Computed values

carlinite (thallium(I) sulfide), on the r2SCAN+rVV10 structure by B3LYP → calculated band-gap energy 1.82 eV [expt.: band gap = 1.12 eV (anti-CdI2-type superstructure, optical absorption)]